Computed values

Q: What does MACE-MPA-0+D3(BJ) (machine-learned potential) give for hexagonal Se1 Te1 W1 (P-6m2, hexagonal) ((0001) plane strained biaxially by +0.75%)?
A: The elastic strain energy is 1.317 meV atom⁻¹ and the average in-plane stress (σ_xx + σ_yy)/2 (tensile > 0) is 1.271 GPa.

Q: What does optB88-vdW give for YScAl2N4 (P2/m) (-1.5% biaxial strain in the (001) plane)?
A: The cell volume per atom is 10.5 Å³ per atom.

Task: estimate the PBE+D3(BJ) result for tetragonal ordered InAs0.5Sb0.5 (P-4m2, tetragonal).
Answer: bulk modulus K 47 GPa

Task: estimate the r2SCAN result for LaCrTeO6 (P-31c).
Answer: net magnetization 0.33 μ_B/atom

Q: What does r2SCAN give for rhombohedral ordered Cd0.5Zn0.5SnO3 (R3, rhombohedral)?
A: The computed E_gap is 1.98 eV.

Task: estimate the mBJ result for tetragonal In1 N4 Sc2 Y1 (I-4m2, tetragonal) ((110) plane strained biaxially by +1.2%).
Answer: computed smallest direct gap 1.691 eV

Task: estimate the r2SCAN result for monoclinic Ag1 H2 Li1 O2 (Pm, monoclinic) (remark: doubtful: it includes the strain energy of another functional's geometry).
Answer: ΔH_f -1.01 eV per atom

Q: What does PBE give for TiTaO4 (I-4m2)?
A: The cell volume per atom is 12.7 Å³ per atom.

Q: What does r2SCAN give for tetragonal Ge2 Si2 V1 W1 (P4/mmm, tetragonal) ((001) plane strained biaxially by +1%)?
A: The D(E) averaged from about 0.2 eV below to about 0.2 eV above E_F is 0.332 states/eV per atom, the elastic strain energy is 3.213 meV atom⁻¹ and the average in-plane stress (σ_xx + σ_yy)/2 (tensile > 0) is 3.962 GPa.

Task: estimate the MACE-MPA-0 (machine-learned potential) result for tetragonal Ag1 Pt2 Zn1 (P4/mmm, tetragonal).
Answer: cell volume per atom 15.7 Å³ per atom

Task: estimate the PW91 result for calcite-type AlBO3 (R-3c).
Answer: computed E_gap 5.90 eV

Q: What does PBE+SOC give for a freestanding sheet of Ge1 Sb2 Se4 (remark: doubtful)?
A: The vacuum work function is 4.79 eV.

Q: What does rigid-ion Morse (force field) give for Ca2TiSnO6 (P4/mmm)?
A: The single-crystal elastic constant C44 is 96.83 GPa, the VRH Poisson's ratio is 0.252, the longitudinal sound velocity v_l (polycrystalline) is 8.004 km/s, the v_t (polycrystal) is 4.612 km/s and the Debye temperature from elastic constants is 662.5 K.

Task: estimate the revPBE result for LiFePO4 (Pnma) (remark: not the ground state).
Answer: largest single-site spin moment (m_max) 3.652 Bohr magnetons
When it is measured, the ordered moment is 3.8 μB (olivine, for Fe, neutron diffraction).

Task: estimate the PBEsol result for rhombohedral N8 Si3 Zr3 (R3, rhombohedral).
Answer: ΔH_f -1.20 eV per atom

Task: estimate the PBEsol result for WZ AlAs ((10-10) plane strained biaxially by +2.4%).
Answer: computed smallest direct gap 1.398 eV
When unstrained AlAs (zincblende, F-43m) is measured, the smallest direct gap is 3.02 eV (300 K).

Q: What does LDA give for tetragonal C1 N1 Zr2 (P4/mmm, tetragonal)?
A: The lowest optical phonon frequency at Γ (imaginary shown as negative) is 219.2 cm-1.

Q: What does PET-OMAD-S (machine-learned potential) give for tetragonal zircon BiVO4 (I41/amd) (at 3 GPa)?
A: The cell volume per atom is 13.9 Å³ per atom.
When BiVO4 (I41/amd) at ambient pressure is measured, the volume is 14.63 Å³/atom (diffraction).

Task: estimate the PBE result for cubic CoPb2TeO6 ((001) plane strained biaxially by +2%) (remark: not the ground state).
Answer: net magnetization 0.30 μ_B/atom

Q: What does PBEsol give for TiSiC2 (P3m1)?
A: The density is 3.583 g/cc, the ⟨d_NN⟩ is 1.935 Å, the a-axis lattice constant is 3.183 Å, the cell parameter along the c axis is 15.84 Å and the mean bond length between the Ti site and its 4 nearest neighbours is 2.002 Å.

Task: estimate the PBE+D3(BJ) result for trigonal Re1 S3 Se1 Sn1 (P3m1, trigonal) ((0001) biaxial strain, ε_∥ = +1.5%, ε_⊥ = 0).
Answer: ⟨d_NN⟩ 2.534 Å, shortest S–neighbor distance in the first coordination shell 2.432 Å and longest S–neighbour distance in the first coordination sphere 2.604 Å

Q: What does PW91 give for cubic Na1 Os1 S6 Sr2 (Fm-3m, cubic) (remark: doubtful: it includes the strain energy of another functional's geometry)?
A: The ΔH_f is -0.89 eV per atom.

Q: What does LDA give for trigonal Te2 Zr1 (P-3m1, trigonal)?
A: The cell volume per atom is 28.5 Å³ per atom.

Task: estimate the r2SCAN result for tetragonal Nb1 O9 Sr3 Ti2 (P4/mmm, tetragonal).
Answer: D(E) averaged from about 0.4 eV below to about 0.4 eV above E_F 0.182 states/eV per atom